Computed values

Calculations on Cd₆Zn (#148) with HSE06 hybrid DFT (remark: without LO-TO splitting) yield a highest zone-center phonon of 147 cm-1.
With r2SCAN meta-GGA, we obtain for Ta5W3 (Im-3m) (remark: without LO-TO splitting) a highest zone-center phonon of 196 cm-1.
With SevenNet-l3i5 (machine-learned potential), we obtain for Mn₂Zr₂CSi₂ (#139) (remark: without LO-TO splitting) a highest zone-center phonon of 620 cm-1.
With DFT-LDA, we obtain for InTlCl6 (R-3) (remark: without LO-TO splitting) a highest zone-center phonon of 284 cm-1.
Calculations on MgPb4Se5 (R-3m) with MACE-MPA-0 (machine-learned potential) (remark: without LO-TO splitting) yield a highest zone-center phonon of 231 cm-1.
With PET-OMat-S (machine-learned potential), we obtain for Ti₂FePt₉ (#123) (remark: not the ground state; without LO-TO splitting) a highest zone-center phonon of 240 cm-1.
Calculations on CClN (#160) with DFT-LDA (remark: without LO-TO splitting) yield a highest zone-center phonon of 2230 cm-1. When CClN (Pmmn) is measured, the highest zone-centre phonon is 2210 cm⁻¹ (polycrystal, 78 K, Raman).
Calculations on TeSO₄ (#15) with SevenNet-l3i5+D3(BJ) (machine-learned potential) (remark: without LO-TO splitting) yield a highest zone-center phonon of 1205 cm-1.
With MACE-MPA-0 (machine-learned potential), we obtain for ScSiO (#166) (remark: without LO-TO splitting) a highest zone-center phonon of 358 cm-1.
Calculations on molybdenum(VI) fluoride (#229) (under an applied pressure of 6 GPa) with r2SCAN+D3(BJ) (remark: without LO-TO splitting) yield a highest zone-center phonon of 819 cm-1.
Calculations on Zr₄P (#221) with PET-OMat-S (machine-learned potential) (remark: without LO-TO splitting) yield a highest zone-center phonon of 489 cm-1.
Calculations on InGaAlP3 (P3m1) (on the lattice of InGaAlAs3) with GGA-PBEsol (remark: without LO-TO splitting) yield a highest zone-center phonon of 378 cm-1.
With EAM (force field), we obtain for FeCo₃Ni₃ (#176) (remark: without LO-TO splitting) a highest zone-center phonon of 310 cm-1.
With r2SCAN meta-GGA, we obtain for YPt₂Ge₂ (#129) (under an applied pressure of 12 GPa) (remark: without LO-TO splitting) a highest zone-center phonon of 299 cm-1.
With DFT-LDA, we obtain for Fe₃TlCd₂ (#123) (remark: without LO-TO splitting) a highest zone-center phonon of 231 cm-1.
Calculations on V₆NiPd (#200) with SevenNet-l3i5 (machine-learned potential) (remark: without LO-TO splitting) yield a highest zone-center phonon of 229 cm-1.
With SevenNet-l3i5 (machine-learned potential), we obtain for ordered Ba₀.₅Sr₁.₅CeO₃ (#5) (remark: without LO-TO splitting) a highest zone-center phonon of 333 cm-1.
With GGA-PBEsol, we obtain for Sr₅Ba (#123) (remark: without LO-TO splitting) a highest zone-center phonon of 105 cm-1.
With EAM (force field), we obtain for Ti₂Co₃Ag₂ (#160) (remark: without LO-TO splitting) a highest zone-center phonon of 302 cm-1.
Calculations on HfIrAu (#63) with SevenNet-0 (machine-learned potential) (remark: without LO-TO splitting) yield a highest zone-center phonon of 147 cm-1.
With GGA-PBEsol, we obtain for MgRuAl (#38) (remark: without LO-TO splitting) a highest zone-center phonon of 433 cm-1.
With PET-MAD-S 1.6 (machine-learned potential), we obtain for In₄NP₂Sb (#25) (remark: without LO-TO splitting) a highest zone-center phonon of 403 cm-1.
With GGA-PBEsol, we obtain for Ca₂LaPt₂PdGa₃ (#38) (remark: without LO-TO splitting) a highest zone-center phonon of 228 cm-1.
With PET-OMAD-S (machine-learned potential), we obtain for YPd4Cu2Cd (R-3m) (remark: without LO-TO splitting) a highest zone-center phonon of 202 cm-1.